DFT results

## ScGa₂AlN₄ (space group P4̄2m)
PBEsol results
remark: without LO-TO splitting
highest phonon wavenumber at q = 0 (without LO–TO splitting): 693 cm^-1

## HgCd₂S₃ (space group P6₃mc), on the lattice of HgMg2S3
PBE results
average nearest-neighbour interatomic distance: 2.506 Å
average of the 4 shortest interatomic distances from the Cd site: 2.503 Å

## Pb2ZrSnO6 (space group Amm2)
MACE-MPA-0 (machine-learned potential) results
lowest Γ-point phonon frequency excluding acoustic modes (imaginary reported as negative): -73.35 cm^-1

## SrPbSn₂O₆ (space group Amm2)
MACE-MPA-0 (machine-learned potential) results
formation energy: -1.95 eV per atom

## ScI2 (space group Fm-3m)
PET-OMat-S (machine-learned potential) results
cell volume per atom: 34.1 Å³/atom

## Ag2InSn (space group P-6m2), +0.75% uniaxial strain along [0001]
PET-MAD-S 1.6 (machine-learned potential) results
cell volume per atom: 21.4 Å³/atom

## KCs₃BrICl₂ (space group P4/mmm)
HSE06@PBE results
theoretical minimum vertical band gap: 5.128 eV

## Hg₄ZnTe₅ (space group I4̄m2), +0.75% biaxial strain in the (110) plane
AM05 results
cell volume per atom: 34.8 Å³/atom

## RhCuAl2 (space group P4mm)
MACE-MPA-0 (machine-learned potential) results
remark: without LO-TO splitting
highest phonon wavenumber at q = 0 (without LO–TO splitting): 270 cm^-1

## Sb₅Al₃P₄As₄ (space group P1)
PBEsol results
remark: doubtful: the gap is so narrow that the bands may be crossed or inverted
theoretical bandgap energy: 0.10 eV

## Cd₂SeTe (space group P3m1)
PET-OMat-S (machine-learned potential) results
remark: without LO-TO splitting
highest phonon wavenumber at q = 0 (without LO–TO splitting): 162 cm^-1

## GeSb₂S₄ (space group R3̄m)
rev-vdW-DF2 results
formation energy: -0.15 eV per atom

## SnPb₆Ge₇ (space group C2)
PET-OMat-S (machine-learned potential) results
bulk modulus: 37 GPa

## Sn₃MgO₄ (space group P4mm)
MACE-MPA-0 (machine-learned potential) results
remark: doubtful: it includes the strain energy of another functional's geometry
formation energy: -1.66 eV per atom

## YScInN₃ (space group I4mm)
r2SCAN results
lattice parameter a: 3.329 Å
lattice constant c: 14.05 Å
theoretical density: 6.199 g/cc
average nearest-neighbour interatomic distance: 2.268 Å
minimum first-shell coordination distance d_min of N: 2.248 Å
longest N–neighbour distance in the first coordination sphere: 2.527 Å

## Cu3Au-type Pt₃Mn
PBEsol results
net magnetization: 1.05 μ_B/atom
experimental value: saturation moment per atom = 1.01 μB (Cu3Au type, 0 K, ordered state)

## GeSi₃C₃Sn (space group P3m1), at 3 GPa
TPSS results
DOS within ~0.2 eV of E_F: 0.170 states/eV per atom

## SnSi₆C₇ (space group R3m), -1.5% uniaxial strain along [1-100]
PBEsol results
lattice constant c: 54.38 Å
theoretical density: 4.008 g/cc
average nearest-neighbour interatomic distance: 1.894 Å
minimum first-shell coordination distance d_min of C: 1.841 Å
longest C–neighbour distance in the first coordination sphere: 2.039 Å
strain averaged over the two transverse directions: 0.252 %

## NbV₂ReS₈ (space group P3m1)
LDA results
remark: doubtful
max. atomic spin moment m_s: 0.014 μB

## ScBiFe2O6 (space group R3)
PBE results
remark: not the ground state
max. atomic spin moment m_s: 3.965 μB

## monoclinic BaBiO₃ (space group C2/m)
PBEsol results
lattice parameter a: 10.61 Å
b lattice parameter: 6.134 Å
lattice constant c: 6.199 Å
theoretical density: 7.951 g/cc
average nearest-neighbour interatomic distance: 2.264 Å
∠(a, c) of the conventional cell: 125.3 °
experimental value: a = 6.182, b = 6.136, c = 8.663 Å (monoclinic distorted perovskite, ceramic, 300 K, X-ray powder diffraction, on the paper's own axes); BaBiO3 (orthorhombic): density = 7.88 g/cm³

## cubic perovskite LaAlO₃, -3% uniaxial strain along [111]
LDA results
cell volume per atom: 10.3 Å³/atom
experimental value: unstrained LaAlO3 (Pm-3m): volume = 11.08 Å³/atom (diffraction)

## SnSi₇ (space group Amm2), -1% biaxial strain in the (001) plane
r2SCAN results
longest Sn–neighbour distance in the first coordination sphere: 2.524 Å
strain component in the direction normal to (001): 0.748 %

## MgCu2-type ScAl₂, at 6 GPa
PBEsol results
lattice parameter a: 7.386 Å
theoretical density: 3.261 g/cc
average nearest-neighbour interatomic distance: 2.762 Å
minimum first-shell coordination distance d_min of Al: 2.611 Å
longest Al–neighbour distance in the first coordination sphere: 2.611 Å
volumetric change: -5.610 %
experimental value: ScAl2 (Fd-3m) at ambient pressure: density = 3.017 g/cm³ (X-ray density); ScAl2 (MgCu2 type, Fd-3m) at ambient pressure: a = 7.579 Å

## 1T-PtTe₂, -2% biaxial strain in the (10-10) plane
rev-vdW-DF2 results
remark: without LO-TO splitting
highest phonon wavenumber at q = 0 (without LO–TO splitting): 169 cm^-1

## SiGe (space group Pm), +1.6% uniaxial strain along [010]
SevenNet-0 (machine-learned potential) results
ΔE vs. the undeformed cell: 1.464 meV/atom
stress along the uniaxial loading direction (positive for tension): 1.351 GPa

## NiAl₂ (space group Fm3̄m), on the lattice of RhAl2
PBEsol results
net magnetization: 0.00 μ_B/atom

## MoSeTe (space group P6₃mc)
LDA results
CBM effective mass: 0.48 mₑ

## tetradymite-type Sb₂SeTe₂ (space group R3̄m), -1% biaxial strain in the (0001) plane
PBE+D3(BJ) results
ΔE vs. the undeformed cell: 1.510 meV/atom
mean in-plane stress σ_∥ (positive = tensile): -0.812 GPa

## V₂Mn₂O₅F₇ (space group C2)
PBE+U results
cell volume per atom: 12.8 Å³/atom

## AuSbTe2 (space group R3m), -3% biaxial strain in the (11-20) plane
PBE results
cell volume per atom: 27.1 Å³/atom

## hexagonal InN, +1.5% shear strain between [11-20] and [0001]
PBEsol results
ΔE vs. the undeformed cell: 0.529 meV/atom
shear stress: 0.703 GPa